Calculated properties

crystal	space group	case	experiment	method	remark	result
alpha-GaN	-	-	refractive index 2.6 (wurtzite, at 360 nm, near band-gap wavelength)	HSE06+BSE	-	589 nm refractive index with excitonic contributions included 2.462
Fe6Co3Ni	Amm2	-	-	PET-OMat-S (machine-learned potential)	doubtful: the cell and its end members may not have kept one structure	mixing enthalpy with respect to Fmmm Fe3Co2 and Fmmm Fe3Ni2 23.45 meV per atom
Rb4Li2BiSb	Amm2	+3% uniaxial strain along [001], other dimensions held	-	HSE06	-	average nearest-neighbour interatomic distance 3.246 Å; shortest center-to-vertex distance in the Sb coordination polyhedron 2.711 Å; longest Sb–neighbour distance in the first coordination sphere 2.711 Å
Sc2Te2O6ClF	Pm	-	-	HSEsol	-	computed VBM–CBM gap 4.55 eV
BaSr2NiO4	C2/c	-	-	HSE06	-	E_form -2.31 eV atom⁻¹
CdHgTe2	P-4m2	-	-	revM11	-	computed VBM–CBM gap 4.46 eV
InZrAg	P63/mmc	-	-	PBEsol	-	bulk modulus 111 GPa
B4N2PAs	P3m1	-	-	HSE06	doubtful	computed min. direct gap 0.614 eV
FePd	I41/amd	(001)-plane biaxial strain: +0.5%	unstrained FePd (P4/mmm): ordered moment 3.01 μB (for Fe, extrapolated from room temperature to 0 K, by neutron diffraction)	HSE06	-	density of states within about 0.2 eV of the Fermi energy 0.631 states/eV per atom; DOS spin polarization near EF -63.77 %; highest spin moment of any atom 3.517 μB; energy difference ΔE with respect to the unstrained lattice 0.201 meV per atom; average in-plane normal stress (+ tensile, − compressive) 0.759 GPa
K5AuCl4	C2/m	-	-	PBEsol	without LO-TO splitting	highest-frequency Γ mode without LO–TO splitting 158 1/cm
Y2ScInN4	Cmmm	uniaxial strain ∥ [010]: -1%	-	r²SCAN	-	atomic volume 13.4 Å³ per atom
Sc2InN3	Immm	-	-	HSEsol	-	computed VBM–CBM gap 2.16 eV
InGa2P3	I-4m2	P = 2 GPa	-	PBEsol	-	atomic volume 21.2 Å³ per atom
In4NAs2P	R3m	-	-	r²SCAN	-	atomic volume 24.4 Å³ per atom
Y3PdAg2	P4/mmm	-	-	BEEF-vdW	-	atomic volume 23.7 Å³ per atom
SrSnF6	R-3	-	-	PET-MAD-S 1.6 (machine-learned potential)	-	C44 18.55 GPa; ν (Hill average) 0.287; polycrystalline longitudinal elastic wave velocity vl 4.074 km s⁻¹; transverse sound velocity vt of the polycrystalline aggregate 2.226 km s⁻¹; ΘD (elastic) 313.1 K